First-principles data

DFT (LDA) predicts that a neutral Ga antisite on the Tl site (GaTl) in GaTlLi2Se4 (space group I-4) (supercell of 64 atoms) has a theoretical width of the largest electronic gap close to EF of 1.286 eV and a theoretical occupied-unoccupied gap of 1.286 eV.

DFT-HSE06 predicts that Si incorporated on the P sublattice (SiP) in SnCaP2O8 (space group C2/m) (1 in every 6 substituted) has a theoretical width of the largest electronic gap close to EF of 3.437 eV, a theoretical occupied-unoccupied gap of 2.159 eV, a total magnetic moment per cell of 1 μB and a max. atomic spin moment ms of 0.718 μB.

DFT-HSE06 gives Si6Ge5Sn (space group P-4m2) a theoretical width of the largest electronic gap close to EF of 0.646 eV and a theoretical occupied-unoccupied gap of 0.646 eV.

DFT-r2SCAN predicts that Al substituting for Sn (next to 6 Se) in Sn2Ge3SSe4 (space group Cm) (1 in 6) has a theoretical width of the largest electronic gap close to EF of 0.202 eV and a theoretical occupied-unoccupied gap of 0.000 eV.

DFT (LDA) predicts that the neutral O interstitial (O_i) in Al3Ga2N5 (space group C2/m) (supercell of 40 atoms) has a theoretical width of the largest electronic gap close to EF of 2.431 eV and a theoretical occupied-unoccupied gap of 2.431 eV. As measured, Al3Ga2N5 (alloy, P63mc) has a band gap of 5.0 eV (film, 10 K, band-edge photoluminescence peak).

DFT-r2SCAN gives CoTlB2O6 (space group R-3) a theoretical width of the largest electronic gap close to EF of 1.827 eV and a theoretical occupied-unoccupied gap of 1.827 eV.

DD-RSH-CAM gives the neutral H interstitial (H_i) in AgFr2SbCl6 (space group Fm-3m) (supercell of 30 atoms) a theoretical width of the largest electronic gap close to EF of 3.350 eV, a theoretical occupied-unoccupied gap of 3.350 eV, a total magnetic moment per cell of 1 μB and a max. atomic spin moment ms of 0.842 μB.

DFT-HSE06 predicts that the neutral H interstitial (H_i) in Ga5In2As6Sb (space group Cm) (supercell of 42 atoms) has a theoretical width of the largest electronic gap close to EF of 0.456 eV and a theoretical occupied-unoccupied gap of 0.000 eV.

DFT-HSE06 predicts that FeCaTeO6 (space group P312) (remark: doubtful: the run may have ended in a false, metastable or unconverged electronic or spin state) has a theoretical width of the largest electronic gap close to EF of 2.546 eV, a theoretical occupied-unoccupied gap of 2.546 eV and a max. atomic spin moment ms of 2.016 μB.

DFT-PBEsol gives Rh substituting for Ga in Ga2S2Te (space group I41md) (1 in 16) a theoretical width of the largest electronic gap close to EF of 0.860 eV and a theoretical occupied-unoccupied gap of 0.860 eV.

DFT-HSE06 gives P incorporated on the Se sublattice (PSe) (next to 4 Mg) in Zn2HgMg2Se5 (space group I-4m2) (1 in every 25 substituted) a theoretical width of the largest electronic gap close to EF of 1.740 eV, a theoretical occupied-unoccupied gap of 0.000 eV, a total magnetic moment per cell of 1 μB and a max. atomic spin moment ms of 0.356 μB.

DFT-HSE06 predicts that Te substituting for Sb in In4P2AsSb (space group P-4m2) (1 in 4) has a theoretical width of the largest electronic gap close to EF of 0.408 eV and a theoretical occupied-unoccupied gap of 0.000 eV.

DFT-HSE06 predicts that Si incorporated on the P sublattice (SiP) (site 2 of 2) in Hg2Ge2P3As (space group C2) (1 in every 12 substituted) has a theoretical width of the largest electronic gap close to EF of 0.422 eV and a theoretical occupied-unoccupied gap of 0.000 eV.

DFT-HSE06 gives Zn substituting for Li in LiTlSSe (space group I212121) (10% Zn) a theoretical width of the largest electronic gap close to EF of 1.655 eV and a theoretical occupied-unoccupied gap of 0.000 eV.

PBEsol+D3(BJ) predicts that the neutral Li interstitial (Li_i) in Zn2CaNa2O4 (space group C2/m) (supercell of 27 atoms) has a theoretical width of the largest electronic gap close to EF of 1.692 eV and a theoretical occupied-unoccupied gap of 0.000 eV.

HISS gives a neutral In vacancy (VIn) in In2Sc3YN6 (space group P-3m1) (supercell of 36 atoms) a theoretical width of the largest electronic gap close to EF of 2.089 eV, a theoretical occupied-unoccupied gap of 0.000 eV and a max. atomic spin moment ms of 0.573 μB.

rMS-RPBEl predicts that Te incorporated on the Mg sublattice (TeMg) in geikielite (TiMgO3) (1 in every 8 substituted) has a theoretical width of the largest electronic gap close to EF of 2.166 eV and a theoretical occupied-unoccupied gap of 0.109 eV. Measurements on undoped TiMgO3 (geikielite, R-3) find a band gap of 3.7 eV.

DFT-HSE06 predicts that CuLuO2 (space group P6_3/mmc) has a theoretical width of the largest electronic gap close to EF of 3.852 eV and a theoretical occupied-unoccupied gap of 3.852 eV.

PBE0 predicts that rhombohedral LaAlO3 (space group R-3c) has a theoretical width of the largest electronic gap close to EF of 6.266 eV and a theoretical occupied-unoccupied gap of 6.266 eV. In the lab, it shows a band gap of 5.6 eV (single crystal, optical measurement).

DD-r²SCANH+SOC predicts that Y incorporated on the La sublattice (YLa) in AuLaS2 (space group Pbcm) (1 in every 8 substituted) has a theoretical width of the largest electronic gap close to EF of 2.150 eV and a theoretical occupied-unoccupied gap of 2.150 eV.

DFT-r2SCAN gives Mg2Mo3O8 (space group P63mc) (remark: doubtful: a label or description may not fit the structure that was computed) a theoretical width of the largest electronic gap close to EF of 1.049 eV and a theoretical occupied-unoccupied gap of 1.049 eV.

LAK predicts that a neutral O vacancy (VO) (site 1 of 3) in MgO (space group Ibam) (supercell of 48 atoms) has a theoretical width of the largest electronic gap close to EF of 2.092 eV and a theoretical occupied-unoccupied gap of 2.014 eV. In the lab, undoped MgO (phase not stated) shows a band gap of 7.8 eV (bulk value, approximate).

DFT-r2SCAN gives Re incorporated on the Mn sublattice (ReMn) in MnK2Cl4Br2 (space group I4/mmm) (1 in every 4 substituted) a theoretical width of the largest electronic gap close to EF of 0.451 eV and a theoretical occupied-unoccupied gap of 0.387 eV.

HISS gives Cl substituting for O (site 2 of 2) in Ta2VO6 (space group P42/mnm) (1 in 24) (remark: not the ground state; doubtful: the moment doesn't fit the electron count, so bands are partly filled on this k-mesh) a theoretical width of the largest electronic gap close to EF of 1.237 eV, a theoretical occupied-unoccupied gap of 0.000 eV, a total magnetic moment per cell of 12 μB and a max. atomic spin moment ms of 2.360 μB.

DFT-PBEsol gives Zn2CdBe3Te6 (space group P3m1) a theoretical width of the largest electronic gap close to EF of 1.210 eV and a theoretical occupied-unoccupied gap of 1.210 eV.

DFT-r2SCAN predicts that B incorporated on the Ge sublattice (BGe) (site 3 of 3) in SnGe6Si (space group I-4) (1 in every 24 substituted) has a theoretical width of the largest electronic gap close to EF of 0.428 eV and a theoretical occupied-unoccupied gap of 0.000 eV.

DFT-HSE06 predicts that Fe incorporated on the Ni sublattice (FeNi) (site 1 of 2) in Ni3Se4O10Cl2 (space group C2/m) (x_Fe = 11.1%) (remark: not the ground state) has a theoretical width of the largest electronic gap close to EF of 3.303 eV, a theoretical occupied-unoccupied gap of 3.303 eV, a total magnetic moment per cell of 20 μB and a max. atomic spin moment ms of 3.623 μB.

DFT-HSE06 predicts that Ge3Bi10Se2Te21 (space group P3) (pair in the close arrangement) has a theoretical width of the largest electronic gap close to EF of 0.606 eV and a theoretical occupied-unoccupied gap of 0.606 eV.

DD-RSH-CAM predicts that AlIn2N3 (space group P6_3mc) has a theoretical width of the largest electronic gap close to EF of 1.746 eV and a theoretical occupied-unoccupied gap of 1.746 eV.

DFT-HSE06 gives Cd incorporated on the Ga sublattice (CdGa) in GaBaBO3F2 (space group P6_3/m) (1 in every 6 substituted) a theoretical width of the largest electronic gap close to EF of 5.766 eV, a theoretical occupied-unoccupied gap of 0.000 eV, a total magnetic moment per cell of 1 μB and a max. atomic spin moment ms of 0.205 μB.

DFT-HSE06 gives N incorporated on the O sublattice (NO) in Cs2TeO2F4 (space group C2/m) (1 in every 8 substituted) a theoretical width of the largest electronic gap close to EF of 2.821 eV, a theoretical occupied-unoccupied gap of 2.821 eV, a total magnetic moment per cell of 1 μB and a max. atomic spin moment ms of 0.726 μB.

HISS gives Se incorporated on the I sublattice (SeI) (site 3 of 4) in HgI2Cl (space group P1) (1 in every 16 substituted) (remark: doubtful) a theoretical width of the largest electronic gap close to EF of 1.838 eV.